- Ag3In (P-6m2), (11-20) surface, 6.1 Å film: GGA-PBE mean nearest-neighbour distance 2.846 Å, slab thickness d between the centres of the outermost atoms 5.422 Å, shortest interatomic distance d_min 2.809 Å
- SnO2 (P3221), (0001) surface, 8.3 Å film: MS2 EA 5.48 eV [experiment: SnO2 (P42/mnm): electron affinity 4.8 eV]
- layered CoLiO2(11-20) slab, 5.6 Å film: GGA-PBE workfunction 4.28 eV [experiment: CoLiO2 (R-3m): work function 4.36 eV (p-type)]
- ZnCd5S3Se3 (P3m1), Sb-on-S substitution (next to 4 Cd), 1 in 9: r²SCAN energy of substitution 2.71 eV
- Ti3TaNi2Al6 (P2/m), (100) surface, 20.2 Å film: GGA-PBEsol mean nearest-neighbour distance 2.547 Å, slab thickness d between the centres of the outermost atoms 18.59 Å, shortest interatomic distance d_min 2.374 Å
- Ta2Se (P4/nmm), (100) surface, 5.0 Å film: RPBE calculated Eg 0.00 eV [experiment: bulk Ta2Se (P4/nmm): band gap 0 eV (a metal, no gap)]
- HfSn4Ge3N8 (Pm): HSE06@PBE calculated Eg 1.43 eV
- NbHf5C6 (P-3m1), neutral missing C atom (site 1 of 3), 48-atom cell: r2SCAN+rVV10 density of states N(E) averaged over approximately EF ± 0.4 eV 0.214 states/eV per atom